First-principles data

Zr8Co2N [C2/m] / r2SCAN / atomic volume: 18.9 Å³ per atom
Sr9Cu2Cd4O14 [C2/m] / derived from DFT (r2SCAN) / starting DFT (r2SCAN) gap for G0W0: 1.75 eV
CsCl-type iron rhodium (210) / r2SCAN / surface energy γ: 2.37 J/m²
Mg2Ir6B (331) [Fm-3m] / r2SCAN / surface energy γ: 2.34 J/m²
CdP2 [Pna21] / HSE06 / computed smallest valence-to-conduction band separation at the same k-point: 2.41 eV / crystallographic density Dx: 4.11 g/cc / energy relative to competing phases: -58 meV per atom [experimental value: density 4.19 g/cm³ (α, single crystal, directly measured density); CdP2 (P43212): band gap 2.02 eV (single crystal, 293 K)]
FeNiSb4 [P21/c] / r2SCAN / formation energy: -0.05 eV/atom
half-Heusler MgCuSb [F-43m] / r2SCAN / crystallographic density Dx: 5.88 g/cc / energy relative to competing phases: -50 meV per atom / E_coh: 3.05 eV/atom / N(EF): 0.11 per eV per atom
Mn2FeAl3 [P4/mmm] / the RPA on formation and cohesion (on r2SCAN's orbitals) (remark: from α-Mn) / RPA formation energy: -0.278 eV/atom
Pd2Si [P-62m] / r2SCAN / computed bandgap: 0.00 eV [experimental value: band gap 0 eV (a metal, no gap)]
Ag5Te4 [I4/m] / r2SCAN+rVV10 / atomic volume: 23.8 Å³ per atom
LiAlSnS4 [I-4] / AFQMC on cohesion (with the RPA's size correction) / AFQMC atomization energy per atom: 4.024 eV/atom / fraction of the cohesive energy due to electron correlation: 37 %
La4Zn2O [I4/mmm] / r2SCAN / crystallographic density Dx: 6.18 g/cc / energy relative to competing phases: 40 meV per atom / E_coh: 4.11 eV/atom / N(EF): 0.41 per eV per atom
CaTiAs2 [R-3m] / the RPA on formation and cohesion (on r2SCAN's orbitals) / RPA cohesive energy: 3.99 eV/atom
Heusler MgNi2In / PBEsol / modulus of rigidity (G): 44 GPa / elastic modulus (E): 118 GPa
Hg4Te3Se (120) [Pmn21] / r2SCAN+rVV10 (remark: perhaps lowered by a distortion) / surface energy γ: 0.22 J/m²
Li2CeMnO4 [I-4m2] / r2SCAN+U / formation energy: -2.61 eV/atom